{"compound": "copper tin fluoride (CuSnF6)", "space_group": "#148", "system": "+2% uniaxial strain parallel to [0001]", "method": "GGA-PBEsol", "atomic volume [A^3/atom]": 13, "experimental value": "unstrained CuSnF6 (R-3): volume = 13.12 Å³/atom (diffraction)"}
{"compound": "ordered Sn0.75Ge0.25O", "space_group": "#4", "system": "(010) in-plane biaxial strain of -1%", "method": "rev-vdW-DF2", "atomic volume [A^3/atom]": 18}
{"compound": "Ga4TeSeS2", "space_group": "Fmm2", "method": "r²SCAN", "atomic volume [A^3/atom]": 25}
{"compound": "vanadium hafnium iridium oxide (VHf2IrO8)", "space_group": "#44", "system": "at 10 GPa", "method": "r²SCAN", "atomic volume [A^3/atom]": 11}
{"compound": "GeBi4Te7", "space_group": "#164", "method": "rev-vdW-DF2", "atomic volume [A^3/atom]": 33}
{"compound": "Mg2AsI", "space_group": "P3m1", "method": "GGA-PBEsol", "atomic volume [A^3/atom]": 26}
{"compound": "TaSi3Ge4", "space_group": "#215", "method": "LDA", "atomic volume [A^3/atom]": 22}
{"compound": "intermetallic Pt10Zn3Sn3", "space_group": "#38", "system": "(100) in-plane biaxial strain of -1.2%", "method": "SevenNet-0 (machine-learned potential)", "atomic volume [A^3/atom]": 16}
{"compound": "CdSnZnO3", "space_group": "P4mm", "method": "rev-vdW-DF2", "atomic volume [A^3/atom]": 16}
{"compound": "ruthenium cobalt nickel silicide (Ru2CoNiSi8)", "space_group": "#160", "method": "vdW-DF-C09", "atomic volume [A^3/atom]": 14}
{"compound": "ordered Sn0.5Ge0.5", "space_group": "#53", "method": "rSCAN", "atomic volume [A^3/atom]": 29}
{"compound": "intermetallic RuMo4", "space_group": "#139", "system": "at 1.5 GPa", "method": "SevenNet-0 (machine-learned potential)", "remark": "doubtful: it relaxed to a cell whose proportions differ from the given one's by over 8%", "atomic volume [A^3/atom]": 16}
{"compound": "bismuth niobium telluride (BiNbTe4)", "space_group": "#187", "method": "PBE+D3(BJ)", "atomic volume [A^3/atom]": 28}
{"compound": "Na2Al2SiGe", "space_group": "#99", "method": "GGA-PBE", "atomic volume [A^3/atom]": 21}
{"compound": "intermetallic Cr3Co3Ir2", "space_group": "#187", "system": "(0001) in-plane biaxial strain of +0.8%", "method": "LDA", "atomic volume [A^3/atom]": 11}
{"compound": "Mo2O3S3", "space_group": "#12", "method": "GGA-PBEsol", "atomic volume [A^3/atom]": 19}